1. CrTe₂ (Pnnm): DFT-HSE06 (remark: not the ground state) calculated electronic band gap 0.00 eV
2. Sr₄CuAuBi₂ (P4/mmm): MN15 calculated electronic band gap 1.39 eV
3. MnFe (P3̄m1): rSCAN calculated electronic band gap 0.00 eV
4. NiAgCu₂ (P2/m): SCAN calculated electronic band gap 0.00 eV
5. TiIn₂AlO₆ (R3), -1% biaxial strain in the (0001) plane: DFT-PBEsol calculated electronic band gap 0.00 eV
6. Hf₂RuPdP₂ (I4̄2d): HLE16 calculated electronic band gap 0.98 eV
7. Fe₃Pd₅ (P4/mmm), -1.6% uniaxial strain along [100]: DFT-r2SCAN calculated electronic band gap 0.00 eV
8. α-SnO: rVV10 calculated electronic band gap 0.38 eV; vs measured: band gap = 0.7 eV
9. InB₃N₃P (Amm2), at 2 GPa: vdW-DF3-opt2 calculated electronic band gap 0.00 eV
10. Ti3Cu (Pm-3m), -1% biaxial strain in the (110) plane: WC calculated electronic band gap 0.00 eV
11. Fr4K2ICl5 (P-3m1): SCAN+rVV10 calculated electronic band gap 3.75 eV
12. ordered Mg₀.₂₅Hg₀.₇₅S₀.₅Se₀.₅ (R3m): MS-B86bl calculated electronic band gap 0.00 eV